Formula, Space group, Case, Theory, Remark, Result, experiment
ScGaN2, P3m1, +3% biaxial strain in the (11-20) plane, DFT (LDA), -, mean electron mass 0.22 m_e, -
MgZn2O3, Imm2, +3% biaxial strain in the (001) plane, DFT-PBE, -, lowest optical phonon at the zone centre (negative if imaginary) 125.6 cm⁻¹; mean electronic relative permittivity 4.171; long-wavelength refractive index (mean over directions) 2.042, -
α-Ga2O3, "R-3c, #167", [11-20] axis strained uniaxially by +1.2%, DFT-PBEsol, -, "energy relative to the unstrained cell 1.029 meV/atom; uniaxial stress, positive in tension 3.518 GPa", -
Si3Ge2C3, "Cmm2, #35", (001)-plane biaxial strain: +0.75%, DFT-PBE, -, volume 13.7 Å³/atom, -
Sc3LuLa4O12, "P-1, #2", [001] axis strained uniaxially by +2%, DFT-r2SCAN, doubtful, hole mass (harmonic mean over directions) 1.160 m_e, -
CdAu3, "Fm-3m, #225", -, DFT-PBEsol, without LO-TO splitting, top optical phonon 136 cm-1, -
NiV2, "Fm-3m, #225", at 12 gigapascals, WC, -, density of states within about 0.2 eV of the Fermi level 1.747 states/eV per atom; mean Fermi velocity 2.529 10⁵ m/s, -
2H-CuAlO2, P63/mmc, "-4.5% uniaxial strain along [0001], other dimensions held", CHGNet 0.3.0 (machine-learned potential), without LO-TO splitting, top optical phonon 812 cm-1, "unstrained CuAlO2 (delafossite, R-3m): highest zone-centre phonon = 767 cm⁻¹ (powder, Raman spectroscopy)"
ZnTe, "P6_3mc, #186", -, MACE-MPA-0+D3(BJ) (machine-learned potential), -, volume 28.7 Å³/atom, ZnTe (F-43m): volume = 28.22 Å³/atom (diffraction)
BiGaO3, P63/mmc, -, RPBE, -, hole mass (harmonic mean over directions) 1.292 m_e, -
Al5Cu2Ni2Ir, "Cm, #8", (001)-plane biaxial strain: -2%, DFT-PBE, -, "density of states within about 0.2 eV of the Fermi level 0.366 states/eV per atom; energy relative to the unstrained cell 9.906 meV/atom; mean in-plane stress, positive in tension -5.771 GPa", -
Zn2CdMg3Se6, "P3m1, #156", in the Mg3CdZn2S6 lattice, HSE06@PBE, -, calculated smallest direct gap 2.640 eV, -
NiKF3, "P4/mmm, #123", at 1.5 gigapascals, DFT-PBEsol, -, net moment 0.00 μB/atom, -
ordered MgS0.25Se0.75, "Pm, #6", -, PET-MAD-S 1.6+D3(BJ) (machine-learned potential), -, volume 25.0 Å³/atom, -
InAlO3, R32, -, DFT-PBE, -, elastic constant C33 283.3 GPa; elastic constant C44 74.67 GPa; Poisson's ratio (Hill average) 0.305; longitudinal speed of sound in a polycrystal 7.176 km/s; transverse speed of sound in a polycrystal 3.803 km/s; elastic Debye temperature 570.8 K, -
Bi3SbTe6, -, "nanosheet, ε = +2.4% along the shortest lattice translation, zero transverse strain", HSE06@PBE, -, electron affinity 4.47 eV, -